DFT results

Calculations on O6SnSr2Ti (No. 25) (keeping the Ba2TiSnO6 lattice) with DFT-r2SCAN (remark: doubtful) yield a directional harmonic mean hole mass ⟨1/m_h*⟩⁻¹ of 1.201 m_0.
Calculations on BiNaSeTe (No. 160) with DFT-r2SCAN (remark: doubtful: it includes the strain energy of another functional's geometry) yield an E_f of -0.74 eV per atom.
With DFT-PBE, we obtain for F6LiPt (No. 148) (+1% [0001] uniaxial strain) a c-axis length of 13.81 Å, a crystallographic density D_x of 4.949 g/cm^3, an average nearest-neighbor distance ⟨d_NN⟩ of 1.939 Å, a shortest center-to-vertex distance in the Li coordination polyhedron of 2.050 Å, a maximum distance from Li to its first-shell neighbors of 2.050 Å and an average Poisson strain of -0.402 %. In the lab, unstrained F6LiPt (R-3) shows a = 5.024, c = 13.623 Å.
With DFT-PBE, we obtain for ordered Ge2.5Si0.5C (No. 160) a near-Fermi-level density of states (DOS, window half-width ≈ 0.2 eV) of 0.077 states/eV per atom.
With PBEsol+D3, we obtain for ClF2K (No. 166) a V/N of 17.2 A^3/atom.
Calculations on rutile (titanium dioxide) ((001) plane strained biaxially by -3%, remaining dimensions unchanged) with DFT-r2SCAN yield a directional harmonic mean hole mass ⟨1/m_h*⟩⁻¹ of 1.769 m_0, a strain energy of 32.90 meV atom⁻¹ and an average in-plane normal stress (+ tensile, − compressive) of -17.53 GPa. In the lab, unstrained TiO2 (anatase, I41/amd) shows a hole mass of 0.8 m_e.
Calculations on 2H-Si0.5Ge0.5 with DFT-PBE yield a crystallographic density D_x of 3.788 g/cm^3, an average nearest-neighbor distance ⟨d_NN⟩ of 2.425 Å, a cell parameter a of 3.952 Å, a c-axis length of 6.527 Å and an avg. NN distance at the Ge site (4 neighbors) of 2.429 Å.
With PET-OMAD-S (machine-learned potential), we obtain for Ge6Si5Sn (No. 115) (remark: without LO-TO splitting) a highest phonon wavenumber at q = 0 (without LO–TO splitting) of 393 1/cm.
With DFT-PBEsol, we obtain for ordered Sn0.25Si0.75O2 (No. 65) (+2.4% [100] uniaxial strain) a maximum distance from Si to its first-shell neighbors of 1.914 Å and an average Poisson strain of -0.317 %.
Calculations on ordered Si0.125Ge0.875 (No. 215) (+1.6% (111) biaxial strain) with Tersoff (force field) yield a frequency of the lowest Γ-point optical mode (negative values denote imaginary frequencies) of 155.4 1/cm.
With DFT-PBEsol, we obtain for Ga3AlAs3Sb (P3m1) (+1.2% biaxial strain in the (10-10) plane) a c-axis length of 13.63 Å, a crystallographic density D_x of 4.902 g/cm^3, an average nearest-neighbor distance ⟨d_NN⟩ of 2.498 Å, a shortest center-to-vertex distance in the Ga coordination polyhedron of 2.483 Å, a maximum distance from Ga to its first-shell neighbors of 2.668 Å and a strain along the (10-10) plane normal of -0.828 %.
Calculations on Mg3SeTe2 (No. 164) with DFT-PBE yield a m_e* of 0.24 m_0.
With DFT-PBE, we obtain for ordered Zr0.5Ti0.5O2 (No. 119) (-2% (001) biaxial strain) a V/N of 13.0 A^3/atom.
With DFT-PBEsol, we obtain for TiCoBi (F-43m) (on the lattice of ZrCoBi) a calculated E_g of 0.87 eV.
Calculations on Ag3CuNi2Sn2 (P-4m2) (+0.8% biaxial strain in the (001) plane) with DFT-r2SCAN yield a calculated E_g of 0.00 eV.
With DFT-r2SCAN, we obtain for BaO2SV (No. 25) (+1.5% [010] uniaxial strain) a near-Fermi-level density of states (DOS, window half-width ≈ 0.2 eV) of 0.271 states/eV per atom, a spin polarisation in the vicinity of the Fermi level of 99.08 % and a largest local spin magnetic moment μ_spin of 1.003 μB.
Calculations on ordered InGa0.5Al0.5O3 (No. 146) with DFT-PBEsol yield a frequency of the lowest Γ-point optical mode (negative values denote imaginary frequencies) of 140.3 1/cm.
Calculations on O6Si2Sn (No. 21) (+3% (001) biaxial strain) with HSE06@PBE yield a calculated E_g of 5.13 eV.
Calculations on ordered Sn1.5GeSi0.5N4 (No. 6) with SevenNet-l3i5 (machine-learned potential) yield a K_0 of 92 GPa.
Calculations on BBe2F2KO3 (No. 155) (under 10 GPa pressure) with HSE06@PBE yield a calculated E_g of 10.20 eV. When BBe2F2KO3 (R32) at ambient pressure is measured, the optical gap is 8.45 eV (UV absorption edge).
With rVV10, we obtain for ordered W0.25Mo0.75Se0.5Te1.5 (No. 156) (-1.2% (0001) biaxial strain) a m_e* of 0.75 m_0.
Calculations on sodium yttrium fluoride (NaYF4) (No. 166) with DFT-PBEsol yield a static k value of 9.5.
With MACE-MPA-0 (machine-learned potential), we obtain for Sr2TiRuO6 (I4/m) (remark: without LO-TO splitting) a highest phonon wavenumber at q = 0 (without LO–TO splitting) of 697 1/cm.
Calculations on NiO9P3Rb (No. 188) with PBE+U yield a largest local spin magnetic moment μ_spin of 1.840 μB.
With DFT-r2SCAN, we obtain for InAlO3 (Pm-3m) a V/N of 9.9 A^3/atom.
Calculations on h-BN (P63/mmc) (+2% biaxial strain in the (0001) plane, other dimensions held) with HSE06@PBE yield a calculated E_g of 4.62 eV. When unstrained BN (hexagonal, P63/mmc) is measured, the band gap is 6.0 eV (direct).
With DFT-PBE, we obtain for TiPtSi2 (Pmn21) (+0.75% biaxial strain in the (001) plane) a near-Fermi-level density of states (DOS, window half-width ≈ 0.2 eV) of 0.440 states/eV per atom, a strain energy of 1.183 meV atom⁻¹ and an average in-plane normal stress (+ tensile, − compressive) of 1.791 GPa.
With MS2, we obtain for Ta2O5 (I4/mmm) a calculated direct band gap of 1.833 eV. Measurements on Ta2O5 (Amm2) find a band gap of 4.0 eV (powder, diffuse reflectance).
Calculations on orthorhombic chromium arsenide with PET-OMat-S (machine-learned potential) yield a V/N of 15.2 A^3/atom. Experiment gives CrAs (Pnma) a volume of 15.57 Å³/atom (diffraction).
With DFT-PBE, we obtain for Cu3Al (P4/mmm) a frequency of the lowest Γ-point optical mode (negative values denote imaginary frequencies) of 148.0 1/cm.
With DFT-PBEsol, we obtain for AlN (P63/mmc) (+0.75% uniaxial strain along [11-20]) a frequency of the lowest Γ-point optical mode (negative values denote imaginary frequencies) of 184.0 1/cm.
Calculations on Ba2O6PbTi (No. 38) with DFT-r2SCAN yield an E_f of -2.65 eV per atom.